C15b AuBe5: calculated and measured properties

### Volume
| source | value | notes |
|---|---|---|
| CHGNet 0.3.0 (machine-learned potential) | 9.633 Å³/atom | calculated |
| BLYP | 9.432 Å³/atom | calculated |
| DFT (PBE) | 9.491 Å³/atom | calculated |
| DFT (PBEsol) | 9.336 Å³/atom | calculated |
| r2SCAN meta-GGA | 9.45 Å³/atom | calculated |
| experiment | 9.44 Å³/atom | diffraction |

### Lattice constant a
| source | value | notes |
|---|---|---|
| DFT (PBE) | 6.107 Å | calculated |
| experiment | 6.097 Å | diffraction |